Benchmark for chalcopyrite AgInTe2

Band gap. Calculations give 0.93 eV with mBJ, 0.90 eV with GW (G0W0 from r²SCAN), 0.59 eV with r²SCAN+D3, 0.98 eV with HSE06, 0.88 eV with HSE06@PBE, 0.05 eV with PBE, 1.09 eV with GW (G0W0 from HSE06), 1.81 eV with r²SCAN0, 0.54 eV with r²SCAN, 0.07 eV with PBEsol, 0.75 eV with HSE06, corrected for spin-orbit coupling, 1.58 eV with PBE0, 0.00 eV with LDA and 0.17 eV with PBE+D3(BJ). Measurements give 1.0 eV (approximate) and 0.96 eV (chalcopyrite).

Formation energy. Calculations give -0.467 eV/atom with B3LYP, -0.216 eV/atom with rVV10, -0.375 eV/atom with HSEsol, -0.221 eV/atom with MS2, -0.222 eV/atom with PBEsol, -0.21 eV/atom with PET-OMAD-S (machine-learned potential), -0.375 eV/atom with r²SCAN, -0.34 eV/atom with PET-MAD-S 1.6+D3(BJ) (machine-learned potential), -0.417 eV/atom with HSE06, -0.433 eV/atom with PBE0, -0.379 eV/atom with PET-MAD-S 1.6 (machine-learned potential), -0.173 eV/atom with vdW-DF-cx, -0.177 eV/atom with revTPSS and -0.214 eV/atom with LDA. In the lab it is -123 kJ/mol, or -0.3187 eV/atom (formation enthalpy) and -115.1 kJ/mol, or -0.2982 eV/atom (formation enthalpy, powder, 298 K, solid-state EMF at 420-489 K).

Bulk modulus. Calculations give 45 GPa with r²SCAN+rVV10, 40.46 GPa with PET-MAD-S 1.6 (machine-learned potential), 52.54 GPa with LDA, 38.91 GPa with SevenNet-l3i5+D3(BJ) (machine-learned potential), 42.75 GPa with PET-MAD-S 1.6+D3(BJ) (machine-learned potential), 44.47 GPa with PBEsol, 35.04 GPa with SevenNet-l3i5 (machine-learned potential), 40.1 GPa with PET-OMAD-S (machine-learned potential), 42 GPa with r²SCAN, 44.07 GPa with r²SCAN+D3(BJ), 36.65 GPa with PBE, 43.94 GPa with WC, 49.39 GPa with PET-OMAD-S+D3(BJ) (machine-learned potential) and 35.59 GPa with PET-OMat-S (machine-learned potential). In the lab it is 29.6 GPa (chalcopyrite) and 34.01 GPa (powder).

Electronic dielectric constant. Calculations give 9.04 with r²SCAN+rVV10 with independent particles and HSE06's gap, on the r²SCAN+rVV10 structure, 9 with r²SCAN+rVV10 with independent particles and G0W0's gap, on the r²SCAN+rVV10 structure, 10.2 with r²SCAN+rVV10 with independent particles and r²SCAN+rVV10's gap, on the r²SCAN+rVV10 structure, 9.75 with r²SCAN and 9.04 with r²SCAN+rVV10 shifted to the HSE06 gap. Experiment gives 11.9 (298 K) and 6.48 (300 K, E perpendicular to [111]).

Lattice thermal conductivity at 300 K. Calculations give 1.79 W/(m K) with Boltzmann equation in PET-MAD, on a structure that the potential relaxed and DFT didn't, by the Boltzmann equation in a learned potential, 2.27 W/(m K) with r²SCAN, 2.36 W/(m K) with Boltzmann equation in the hybrid HSE06, by the Boltzmann equation in HSE06, 1.87 W/(m K) with Boltzmann equation in r²SCAN, 2.425 W/(m K) with PET-OMAD-S (machine-learned potential), 2.938 W/(m K) with PBEsol, 1.675 W/(m K) with PET-MAD-S 1.6 (machine-learned potential), 1.58 W/(m K) with Boltzmann equation in r²SCAN+rVV10 and 1.6 W/(m K) with r²SCAN+rVV10. In the lab it is 0.8 W/(m K) (thermal conductivity, chalcopyrite, polycrystal, total thermal conductivity), 1.55 W/(m K) (thermal conductivity, chalcopyrite) and 0.015 W/(cm K), or 1.5 W/(m K) (thermal conductivity, chalcopyrite).

Debye temperature. Calculations give 159.3 K with r²SCAN+D3(BJ), 161.5 K with SOGGA, 162 K with PBEsol, 170.1 K with PET-OMAD-S (machine-learned potential), 157.2 K with PBE, 132.6 K with SevenNet-l3i5+D3(BJ) (machine-learned potential), 161.6 K with r²SCAN, 137 K with PET-MAD-S 1.6+D3(BJ) (machine-learned potential), 155.6 K with WC, 141.1 K with PET-MAD-S 1.6 (machine-learned potential), 164.8 K with LDA, 148.3 K with SevenNet-l3i5 (machine-learned potential), 162.5 K with PET-OMAD-S+D3(BJ) (machine-learned potential) and 158 K with r²SCAN+rVV10. Measurements give 156 K (chalcopyrite, calorimetric, 0 K value, low-temperature specific heat) and 155.9 K (extrapolated to 0 K).